{"formula": "Sb4Ga3As7", "sg": "#160", "xc": "MACE-MPA-0 (machine-learned potential)", "formation energy per atom [eV per atom]": -0.07}
{"formula": "GaB2N2P", "sg": "#38", "xc": "LDA", "remark": "doubtful: it includes the strain energy of another functional's geometry", "formation energy per atom [eV per atom]": -0.39}
{"formula": "InGe2SbS5", "case": "free-standing 2D crystal", "xc": "SCAN", "remark": "doubtful: it includes the strain energy of another functional's geometry", "formation energy per atom [eV per atom]": -0.35}
{"formula": "TaNbSe5", "sg": "#31", "xc": "LAK", "remark": "doubtful: it includes the strain energy of another functional's geometry", "formation energy per atom [eV per atom]": -0.59}
{"formula": "PtFeNiAl", "sg": "F-43m", "xc": "GGA-PBEsol", "remark": "doubtful: it includes the strain energy of another functional's geometry", "formation energy per atom [eV per atom]": -0.40}
{"formula": "Rb4Mg3MnF12", "sg": "R-3m", "xc": "PBE+U", "formation energy per atom [eV per atom]": -3.40}
{"formula": "NaCuSe", "sg": "#129", "xc": "GGA-PBE", "formation energy per atom [eV per atom]": -0.60}
{"formula": "HfVSi4", "sg": "Amm2", "xc": "SevenNet-0 (machine-learned potential)", "formation energy per atom [eV per atom]": -0.44}
{"formula": "KZnLuH6", "sg": "#156", "xc": "revPBE", "remark": "doubtful: it includes the strain energy of another functional's geometry", "formation energy per atom [eV per atom]": -0.07}
{"formula": "CuCoPtNi", "sg": "#47", "xc": "LDA", "formation energy per atom [eV per atom]": 0.02}
{"formula": "Ta2VCN2", "sg": "#6", "xc": "WC", "remark": "doubtful: it includes the strain energy of another functional's geometry", "formation energy per atom [eV per atom]": -1.04}
{"formula": "Pb2TiSiO6", "sg": "#123", "xc": "GGA-PBEsol", "remark": "doubtful: it includes the strain energy of another functional's geometry", "formation energy per atom [eV per atom]": -2.20}
{"formula": "TiOS", "sg": "#216", "xc": "GGA-PBE", "formation energy per atom [eV per atom]": -1.36}
{"formula": "Pt2BeAg", "sg": "#225", "xc": "r²SCAN", "formation energy per atom [eV per atom]": -0.09}
{"formula": "SbNbS4", "sg": "#187", "xc": "GGA-PBEsol", "remark": "doubtful: it includes the strain energy of another functional's geometry", "formation energy per atom [eV per atom]": -0.47}
{"formula": "MgZnO2", "sg": "#6", "xc": "GGA-PBE", "formation energy per atom [eV per atom]": -2.03}
{"formula": "NbSiC2", "sg": "#156", "xc": "SevenNet-0 (machine-learned potential)", "formation energy per atom [eV per atom]": -0.10}
{"formula": "Ge2BiSbTe5", "sg": "Cm", "xc": "GGA-PBE", "remark": "doubtful: it includes the strain energy of another functional's geometry", "formation energy per atom [eV per atom]": -0.07}
{"formula": "Ag3IBr2", "sg": "P-3m1", "xc": "GGA-PBE", "formation energy per atom [eV per atom]": -0.34}
{"formula": "Cd5HgTe6", "sg": "P3m1", "xc": "GGA-PBEsol", "formation energy per atom [eV per atom]": -0.34}
{"formula": "ReFeB8", "sg": "#12", "xc": "GGA-PBE", "formation energy per atom [eV per atom]": -0.08}
{"formula": "LaMnGa2", "sg": "#123", "xc": "MACE-MPA-0 (machine-learned potential)", "formation energy per atom [eV per atom]": -0.28}
{"formula": "MgCd2CuO4", "sg": "#156", "xc": "GGA-PBE", "formation energy per atom [eV per atom]": -1.18}
{"formula": "VSi2", "sg": "#139", "xc": "MACE-MPA-0 (machine-learned potential)", "formation energy per atom [eV per atom]": -0.43, "experiment": "VSi2 (P6422): formation enthalpy = -112.4 kJ/mol (powder, high-temperature calorimetry)"}